{"formula": "stannite Cu₂HgSiTe₄", "xc": "r2SCAN meta-GGA", "cell volume per atom [Å³ per atom]": 28.0}
{"formula": "NbO", "sg": "Pm-3m, cubic", "case": "-0.5% uniaxial strain along [111]", "lab value": "unstrained NbO (Pm-3m): volume = 12.44 Å³/atom (diffraction)", "xc": "HSE12s", "cell volume per atom [Å³ per atom]": 12.2}
{"formula": "Sn₃ZrS₇Te", "sg": "P3m1, trigonal", "xc": "rVV10", "cell volume per atom [Å³ per atom]": 24.4}
{"formula": "BaAl₅", "sg": "P6/mmm, hexagonal", "xc": "DFT-LDA", "cell volume per atom [Å³ per atom]": 21.8}